Q: What does DFT (PBE) give for a neutral germanium-on-hafnium antisite defect (GeHf) (6-fold site) in Ge2HfN4 in R3m (28-atom simulation cell, with respect to the elemental phases) (remark: doubtful: it includes the strain energy of another functional's geometry)?
A: The E_f is 3.10 eV.

Task: estimate the DFT (PBE) result for a (11-20)-oriented surface of hafnium molybdenum nitride (HfMoN2) in P-6m2 (4.5 Å thick film).
Answer: specific surface energy 1.48 J/m²

Task: estimate the r2SCAN meta-GGA result for sodium aluminum phosphide (Na3AlP2) in Ibam.
Answer: length of lattice vector a 6.743 Å, length of lattice vector b 13.17 Å and c-axis length 5.988 Å
Measurements on it find a = 6.764, b = 13.176 Å (diffraction, on the paper's own axes).

Q: What does HSE06@PBE give for CdZnSe2 in P3m1?
A: The theoretical band-gap energy is 1.56 eV.
As measured, CdZnSe2 (alloy, F-43m) has a band gap of 2.1 eV (experimental value quoted from Adachi's 2009 compilation).

Q: What does PW91 give for Pd2Si in P-62m (remark: doubtful: it includes the strain energy of another functional's geometry)?
A: The enthalpy of formation is -0.65 eV/atom.
Experiment gives it a formation enthalpy of -240.2 kJ/mol.

Q: What does PET-OMat-S (machine-learned potential) give for the Ti-Nb-Ru compound TiNbRu2 in P4/mmm?
A: The bulk modulus K is 217 GPa.

Q: What does DFT-LDA give for the (101) surface of CoNiSi4 in P4/mmm (12.3 Å film)?
A: The work function φ is 5.02 eV.

Task: estimate the DFT (PBE) result for TiAg in P4/nmm.
Answer: electronic density of states near the Fermi level (within about 0.2 eV) 0.465 states/eV per atom